V2MoAu in P4/mmm by PET-MAD-S 1.6 (machine-learned potential) → bulk modulus 177 GPa
Sr2CdAu in Amm2 by GGA-PBEsol → theoretical band gap 0.00 eV
Y3CuSnSe7 in P6_3, no. 173 by r²SCAN → theoretical band gap 1.37 eV
FeRh2In in P4/mmm, no. 123, uniaxial [100] strain of -4.5%, laterally clamped by r²SCAN → net moment 1.15 μB per atom
Ba4Zn2Bi3P in Cm, no. 8 by r²SCAN → mean electron mass 0.72 electron masses
In2Ga4NP4As in P1, no. 1, +0.5% biaxial strain parallel to (100) by r²SCAN (remark: without LO-TO splitting) → top optical phonon 536 cm⁻¹
Sn2GePb5 in Pm, no. 6, +4.5% biaxial (001) strain at constant perpendicular cell length by PET-OMat-S (machine-learned potential) → lowest optical phonon at the zone centre (negative if imaginary) 15.98 cm⁻¹
SiC in P4_2/mnm, no. 136, +0.8% biaxial strain parallel to (001) by r²SCAN → volume 10.9 Å³ per atom [expt.: unstrained SiC (R3m): volume = 10.36 Å³/atom (diffraction)]